{"formula": "rhombohedral rubidium barium tungsten oxide Rb2BaW2O8", "sg": "#166", "xc": "hybrid DFT (HSE06)", "calculated least direct gap [eV]": 6.46}
{"formula": "tetragonal potassium neodymium telluride KNdTe4", "sg": "#125", "xc": "hybrid DFT (HSE06)", "remark": "4f levels left out", "calculated least direct gap [eV]": 1.58}
{"formula": "Pb2P2Se6", "sg": "R-3", "xc": "hybrid DFT (HSE06)", "calculated least direct gap [eV]": 2.07}
{"formula": "cubic Br2Hg3Te2", "sg": "#199", "xc": "hybrid DFT (HSE06)", "calculated least direct gap [eV]": 2.71, "expt.": "band gap = 2.5 eV"}
{"formula": "monoclinic BO5ScSi", "sg": "#15", "xc": "hybrid DFT (HSE06)", "calculated least direct gap [eV]": 6.20}
{"formula": "orthorhombic potassium silver tantalum selenide KAg2TaSe4", "sg": "#40", "xc": "hybrid DFT (HSE06)", "calculated least direct gap [eV]": 2.43}
{"formula": "orthorhombic Cr2I2S", "sg": "#70", "xc": "r²SCAN+rVV10", "calculated least direct gap [eV]": 1.09}
{"formula": "hexagonal AuCN", "sg": "#183", "xc": "hybrid DFT (HSE06)", "calculated least direct gap [eV]": 2.34}
{"formula": "tetragonal thallium strontium fluoride TlSrF3", "sg": "#129", "xc": "hybrid DFT (HSE06)", "calculated least direct gap [eV]": 4.91}
{"formula": "trigonal Sb2Se2Sn5Te6", "sg": "#164", "xc": "hybrid DFT (HSE06)", "calculated least direct gap [eV]": 0.28}
{"formula": "cubic BrCl2Rb", "sg": "#205", "xc": "DFT (r2SCAN)", "calculated least direct gap [eV]": 2.98}
{"formula": "MoF3", "sg": "Pm-3m", "xc": "hybrid DFT (HSE06)", "calculated least direct gap [eV]": 4.14, "density [g/cm³]": 3.74, "expt.": "MoF3 (VF3 type, rhombohedral, R-3c): density = 4.64 g/cm³ (powder, directly observed density, not X-ray)"}
{"formula": "trigonal As2Te2W", "sg": "#156", "xc": "hybrid DFT (HSE06)", "calculated least direct gap [eV]": 1.37}
{"formula": "NaLiO", "sg": "R-3", "xc": "DFT (r2SCAN)", "calculated least direct gap [eV]": 2.03}
{"formula": "monoclinic Cs3(OH)3·2H2O", "sg": "#8", "xc": "hybrid DFT (HSE06)", "calculated least direct gap [eV]": 6.01}
{"formula": "PbPtF6", "sg": "R-3m", "xc": "hybrid DFT (HSE06)", "calculated least direct gap [eV]": 4.38, "density [g/cm³]": 7.66, "energy above competing phases [meV/atom]": 21, "expt.": "density = 7.98 g/cm³ (BaGeF6 type, powder)"}
{"formula": "orthorhombic F4Ga2O4S", "sg": "#23", "xc": "r²SCAN0", "calculated least direct gap [eV]": 7.58, "density [g/cm³]": 4.39, "energy above competing phases [meV/atom]": 82}
{"formula": "tetragonal thallium zirconium oxide Tl4ZrO4", "sg": "#84", "xc": "hybrid DFT (HSE06)", "calculated least direct gap [eV]": 2.18}
{"formula": "K2ZnTiO4", "sg": "I-4", "xc": "r²SCANh", "calculated least direct gap [eV]": 5.52, "density [g/cm³]": 3.35, "energy above competing phases [meV/atom]": 17}
{"formula": "orthorhombic cobalt iron selenide CoFe2Se4", "sg": "#63", "xc": "DFT (r2SCAN)", "calculated least direct gap [eV]": 0.80}
{"formula": "pyrochroite Mn(OH)2", "sg": "P-3m1", "xc": "hybrid DFT (HSE06)", "calculated least direct gap [eV]": 3.36}
{"formula": "ScOCl", "sg": "R-3m", "xc": "hybrid DFT (HSE06)", "calculated least direct gap [eV]": 5.99}
{"formula": "Cs4Au2O", "sg": "C2/m", "xc": "hybrid DFT (HSE06)", "calculated least direct gap [eV]": 1.86}
{"formula": "tetragonal magnesium beryllium phosphide Mg2BeP2", "sg": "#115", "xc": "LAK", "calculated least direct gap [eV]": 1.02}